Compound & Symmetry & Case & Functional & Remark & Result & expt. \\
\hline
In$_{4}$Al$_{2}$N$_{3}$P$_{3}$ & #21 & - & r2SCAN+rVV10 & - & mean atomic volume 18.1 Å3/atom & - \\
wurtzite MgTe & - & - & r2SCAN+D3(BJ)-ATM & - & lowest zone-center optical phonon frequency (negative if imaginary) 40.51 cm^-1; one-third of the trace of the high-frequency dielectric tensor 4.960; polarization-averaged long-wavelength refractive index 2.227; extraordinary minus ordinary refractive index 0.022 & - \\
Ti$_{2}$CuPd$_{5}$ & #139 & (001) in-plane biaxial strain of -3.6% & PBEsol+DMFT & - & largest local d moment surviving at long times in the paramagnet 0.489 Bohr magnetons; maximum equal-time d-shell moment 1.654 Bohr magnetons; quasiparticle mass enhancement 1.365 & - \\
Ag$_{2}$SnGeBr$_{6}$ & #146 & - & PBEsol & doubtful: two programs disagree under PBEsol & hole eff. mass (directional harmonic avg.) 0.664 mₑ; isotropic aggregate V$_{S}$ 0.821 km/s; Debye temperature from elastic wave velocities 90.36 K & - \\
K$_{3}$La$_{3}$S$_{3}$TeSe$_{2}$ & #8 & - & MACE-MPA-0 (machine-learned potential) & - & isotropic aggregate V$_{S}$ 2.140 km/s; Debye temperature from elastic wave velocities 221.8 K & - \\
Pb$_{3}$Be$_{2}$S$_{5}$ & #166 & - & HSE06 & - & calculated bandgap energy 0.00 eV & - \\
Zr$_{6}$GaSi & #200 & - & PBEsol & - & DOS within ~0.2 eV of E$_{F}$ 1.243 states/eV per atom; Hill shear modulus 49.00 GPa; isotropic Young's modulus in the Voigt–Reuss–Hill (VRH) scheme 128.6 GPa; elastic modulus C$_{11}$ 203.7 GPa; elastic modulus C$_{12}$ 69.10 GPa; elastic modulus C$_{44}$ 39.54 GPa & - \\
Ti$_{2}$TaAu & #40 & - & vdW-DF-cx & doubtful: it includes the strain energy of another functional's geometry & formation energy -0.32 eV per atom & - \\
SrCu$_{2}$Sn$_{2}$ & #12 & +2% [001] uniaxial strain, lateral dimensions fixed & r2SCAN & - & lowest zone-center optical phonon frequency (negative if imaginary) 92.13 cm^-1 & - \\
Cu$_{2}$HfP$_{2}$ & #164 & pressurized to 2 GPa & PET-MAD-S 1.6 (machine-learned potential) & without LO-TO splitting & highest Γ-point phonon frequency 374 cm^-1 & - \\
Y3Cu2PdIn3 & P-62m & - & HISS & - & calculated bandgap energy 0.00 eV & - \\
Zr$_{2}$VB$_{4}$ & #71 & (001) in-plane biaxial strain of -2.4% & HSE06 & - & mean atomic volume 10.6 Å3/atom & - \\
CsBeSb & P-6m2 & - & PET-OMAD-S (machine-learned potential) & - & formation energy -0.21 eV per atom & - \\
CaPd2As3P & Imm2 & - & r2SCAN & - & mean atomic volume 21.7 Å3/atom & - \\
NbCu$_{3}$ & #221 & - & rVV10 & - & bulk modulus B$_{0}$ 144 GPa & - \\
Hg2MgSe2Te & Immm & - & LDA & - & mean atomic volume 23.2 Å3/atom & - \\
Hf$_{4}$NiCu & #123 & - & r2SCAN & - & mean atomic volume 18.1 Å3/atom & - \\
BAl$_{2}$N$_{3}$ & #36 & - & PET-OMAD-S (machine-learned potential) & - & mean atomic volume 8.7 Å3/atom & - \\
NaPt$_{2}$S$_{3}$ & #166 & - & evGW0@r2SCAN & - & calculated bandgap energy 1.94 eV & - \\
YPb$_{2}$ & #63 & (100) in-plane biaxial strain of -1.5% & r2SCAN & - & longest Y bond length in the first coordination shell 3.884 Å & - \\
Na$_{2}$RuO$_{2}$Cl$_{4}$ & #139 & - & r2SCAN & - & crystal density 2.955 g/cc; average nearest-neighbour interatomic distance 2.322 Å; a-axis length 6.905 Å; cell length c 7.561 Å; mean Na-site bond distance (CN = 12) 3.211 Å & - \\
AgAlS$_{2}$ & #156 & (0001) in-plane biaxial strain of +1.5% & MVS & - & calculated minimum vertical band gap 2.906 eV & unstrained AgAlS2 (I-42d): band gap = 3.13 eV (single crystal, room-temperature gap) \\
Cs$_{2}$RbTlPd$_{2}$S$_{4}$ & #8 & - & r2SCAN & doubtful & hole eff. mass (directional harmonic avg.) 1.287 mₑ & - \\
Na$_{3}$InCl$_{6}$ & #148 & - & PBEsol & doubtful & hole eff. mass (directional harmonic avg.) 4.686 mₑ & - \\
HfGe$_{2}$ & #63 & (001) in-plane biaxial strain of -0.75% & r2SCAN+D3(BJ)-ATM & - & DOS within ~0.2 eV of E$_{F}$ 0.252 states/eV per atom; total energy per atom referenced to zero strain 1.400 meV per atom; average of the two in-plane principal stresses (tension taken as positive) -1.716 GPa & - \\
Cd$_{4}$Pt$_{2}$InAl & #187 & - & HSE06 & - & DOS within ~0.2 eV of E$_{F}$ 0.196 states/eV per atom & - \\
KLiMgSe$_{2}$ & #119 & - & vdW-DF-cx & - & hole eff. mass (directional harmonic avg.) 0.938 mₑ & - \\
AgCu$_{7}$ & #123 & - & SevenNet-0 (machine-learned potential) & - & mean atomic volume 12.6 Å3/atom & - \\
WRu$_{2}$VC$_{4}$ & #25 & - & r2SCAN-L & doubtful: it includes the strain energy of another functional's geometry & formation energy 0.02 eV per atom & - \\
Li$_{2}$Ge$_{2}$AsP & #6 & - & B3PW91 & - & mean atomic volume 19.8 Å3/atom & - \\
HgCd$_{2}$Zn$_{3}$Te$_{6}$ & #156 & - & PET-OMat-S (machine-learned potential) & - & formation energy -0.40 eV per atom & - \\
CsRbCa$_{2}$Bi$_{2}$ & #99 & - & BLYP & - & calculated bandgap energy 0.87 eV & - \\